Calculated properties

We ran r2SCAN on LaPbAlTiO₆ in F4̄3m and found that its computed band gap is 2.91 eV.
We ran MACE-MPA-0 (machine-learned potential) on Mn₅NiSnGe in Amm2 (-0.5% uniaxial strain along [001]) and found that its energy relative to the unstrained cell is 0.144 meV/atom and its uniaxial stress, positive in tension is -0.692 GPa.
When ScInN2 in Cm is calculated with GW (G0W0 from PBEsol), the computed band gap is 2.20 eV.
We ran AM05 on Rh2InGe3 in Fmm2 and found that its volume is 16.3 Å³/atom.
When 2H-SnS₂ is calculated with revPBE+D3(BJ), the volume is 21.5 Å³/atom.
When Ni₂AlAs in Pmc2₁ is calculated with PBEsol, the longest distance from Al to its first shell of neighbours is 2.508 Å.
We ran PBEsol on matlockite PbFCl and found that its bulk modulus is 58 GPa.
We ran LDA on WMoS4 in P-6m2 (+4.5% biaxial strain in the (0001) plane) and found that its volume is 18.2 Å³/atom.
Measurements on ZnS (zinc blende, F-43m) find a band gap of 3.68 eV (direct, bulk). When 10H-ZnS is calculated with GLLB-SC, the computed smallest direct gap is 3.771 eV.
We ran BLYP on B2 MgAu in Pm-3m and found that its density of states within about 0.2 eV of the Fermi level is 0.285 states/eV per atom and its mean Fermi velocity is 13.71 10⁵ m/s.
We ran LDA on Sr₂CdWO₆ in Imm2 (remark: doubtful) and found that its hole mass (harmonic mean over directions) is 0.655 m_e.
Experiment gives AlN (wurtzite, P63mc) a band gap of 6.02 eV (298 K). When B1 AlN is calculated with GW (G0W0 from PBE), the computed band gap is 6.03 eV.
When CsCrSiO₄ in Pnma is calculated with PBE+U, the energy of formation is -2.56 eV/atom.
When Ta₂Nb₃N₅ in P6̄m2 (+1.6% biaxial strain in the (0001) plane) is calculated with PET-OMat-S (machine-learned potential), the volume is 11.3 Å³/atom.
We ran PBE on YLuSi₂O₇ in C2 and found that its mean electron mass is 0.50 m_e.
When CrFeB₈ in P2/m (-2.4% biaxial strain in the (001) plane) is calculated with PBEsol, the volume is 6.9 Å³/atom.
We ran PET-MAD-S 1.6 (machine-learned potential) on Cs₂AgAsCl₆ in P4/mmm (remark: without LO-TO splitting) and found that its top optical phonon is 246 cm-1.
We ran HSE06@PBE on SiSe₂ in C2 (-1% biaxial strain in the (001) plane) and found that its computed smallest direct gap is 2.593 eV.
We ran PBEsol on LaMnAu₂ in P4/mmm (+2% biaxial strain in the (001) plane, other dimensions held) (remark: doubtful) and found that its energy relative to the unstrained cell is 9.318 meV/atom.
Experimentally, unstrained HgBr2 (Cmc21) has a band gap of 3.6 eV (diffuse reflectance). When HgBr₂ in P4₂/nmc (-1% biaxial strain in the (001) plane) is calculated with HSE06@PBE, the computed band gap is 2.42 eV.
When WMoSSe3 in P3m1 is calculated with GFN1-xTB (tight binding), the volume is 18.8 Å³/atom.
We ran optB88-vdW on Na₆ZnSn₂ in C2/m (+3.6% biaxial strain in the (010) plane) and found that its density of states within about 0.2 eV of the Fermi level is 0.129 states/eV per atom.
When CdZnSc₄O₈ in F4̄3m (at 20 GPa) is calculated with r2SCAN, the volume is 11.4 Å³/atom.
We ran PBEsol on GaAlAsSb in I2₁2₁2₁ and found that its volume is 25.7 Å³/atom.
We ran PBEsol on a sheet of TaSnSe4 and found that its mean distance to the nearest neighbour is 2.608 Å, its height between the outermost atoms is 3.126 Å, its lattice constant a is 3.607 Å, its lattice constant b is 6.722 Å and its mean distance from the Ta site to its 6 nearest neighbours is 2.590 Å.
We ran PBEsol on TiVO₄ in Cmmm (+1% uniaxial strain along [001]) and found that its longest distance from V to its first shell of neighbours is 1.930 Å and its mean transverse strain is -0.324 %.
We ran SevenNet-0 (machine-learned potential) on CrZrCN in R3m (remark: not the ground state) and found that its volume is 10.7 Å³/atom.
When SnGe4C in P21 is calculated with PBEsol, the hole mass (harmonic mean over directions) is 0.158 m_e.
When CdZnAsCl in R3m is calculated with r2SCAN0, the computed band gap is 0.48 eV.
When Gd₂FeRh₅B₂ in P4/mbm is calculated with PBE+U, the lattice constant a is 9.540 Å and the lattice constant c is 3.204 Å.
We ran PET-OMAD-S (machine-learned potential) on Pb3Si3N8 in P-6 and found that its bulk modulus is 113 GPa.
We ran SevenNet-0 (machine-learned potential) on Ga2PAs in R3m and found that its volume is 22.2 Å³/atom.